Calculated properties

- RuCu2O2F4 (space group C2/m), on the lattice of RuAg2O2F4: SOGGA11-X computed band gap 2.92 eV
- Mn₂₃Si₆ (space group Fm3̄m), at 1.5 GPa: PBEsol computed band gap 0.00 eV
- GaBr₂I (space group C2/m), at 6 GPa: r2SCAN computed band gap 2.93 eV
- CV₂ (space group P3̄m1): AM05 computed band gap 0.00 eV [experiment: VC0.5 (alloy, orthorhombic, Pbcn): band gap 0 eV (a metal, no gap)]
- ScCuBrI₃ (space group P1): r2SCAN+rVV10 computed band gap 2.63 eV
- TiHfSSe₂Te (space group Pm), +6.75% shear, axes [001] and [010]: PBEsol+DMFT computed band gap 0.00 eV
- Fe₂Ti₂Zr₂As₃ (space group Imm2): PBEsol computed band gap 0.00 eV
- SnCd₂HgS₄ (space group Cmmm): HSE06 computed band gap 0.00 eV
- NiZn2In (space group P63/mmc), on the lattice of NiZn2Al: HSE06 computed band gap 0.00 eV
- 36H-silicon carbide (space group P3m1), (0001) biaxial strain, ε = -0.5%: HISS computed band gap 3.24 eV [experiment: unstrained SiC (6H, P63mc): band gap 3.02 eV]
- Co8Li3ZnGe4 (space group I4/mmm): rev-vdW-DF2 computed band gap 0.00 eV
- hexagonal mercury(II) oxide, (101̄0) biaxial strain, ε = -0.75%: HSE06+D3 computed band gap 2.63 eV [experiment: unstrained HgO (Pnma): band gap 2.19 eV (photoconductivity)]
- In3Te2 (space group R-3m): r2SCAN computed band gap 0.00 eV
- Cu₆GeO₈ (space group Fm3̄m), at 6 GPa: PBEsol+DMFT computed band gap 1.61 eV
- CdIn₂O₄ (cadmium indate) (space group R3m), same cell size and shape as CdGa₂O₄: r2SCAN computed band gap 1.47 eV
- BiYTe (space group P4/nmm): HSE06 computed band gap 0.00 eV
- C₂₀H₁₂N₄S₄ (space group C2/c), at 2 GPa: GW (G₀W₀@r2SCAN) computed band gap 2.51 eV
- Pd₂Y₂O₅ (space group P4₂/m), same cell size and shape as Y₂Co₂O₅: HSE06 computed band gap 3.30 eV
- YLuCu2Si2 (space group P-6m2): GAM computed band gap 0.00 eV
- Ti₄Zr₂GeAs₂ (space group Amm2), (001) biaxial strain, ε = +3%: HSE06 computed band gap 0.00 eV
- pyrite-type ruthenium disulphide (space group Pa3̄): HSE06 computed band gap 1.79 eV [experiment: band gap 1.22 eV (single crystal, optical absorption)]
- NaBiTi₂O₆ (bismuth sodium titanate) (space group R3): HSEsol computed band gap 3.89 eV [experiment: Na0.5Bi0.5TiO3 (alloy, R3c): optical gap 3.03 eV (ceramic, direct-gap Tauc extrapolation, UV-visible Tauc plot)]
- rock-salt germanium monosulfide: PBEsol computed band gap 0.00 eV [experiment: GeS (orthorhombic, Pnma): band gap 1.65 eV (direct)]
- Re₂U (space group Fd3̄m): WC computed band gap 0.00 eV
- GaIn₂Sb₃ (space group C2/m): HSE06 computed band gap 0.00 eV
- h-tungsten(VI) oxide (space group P6/mmm), +3.38% shear, axes [11̄00] and [0001]: evGW0@PBEsol computed band gap 1.52 eV [experiment: WO3 (hexagonal, P6/mmm): optical gap 3.17 eV (nanostructure, hydrothermal nanosheet film grown with 20% ethanol, UV-Vis Tauc plot)]
- La₂Zr₂O₇ (lanthanum zirconate) (space group C2/m), (001) biaxial strain, ε = +3%: PBEsol computed band gap 3.99 eV
- CuCl₂ (cupric chloride) (space group P2₁/c): HSE06 computed band gap 2.40 eV
- In₄N₂PAs (space group P3m1): HSE06 computed band gap 0.00 eV
- Ag₅Pd₄ (space group Immm), (100) biaxial strain, ε = +3%: PBEsol computed band gap 0.00 eV
- WC-type ruthenium monoboride, under uniaxial strain of +1.6% in the [112̄0] direction, other dimensions fixed: HSE06 computed band gap 0.00 eV
- BiTh (space group Imma): PBEsol computed band gap 0.00 eV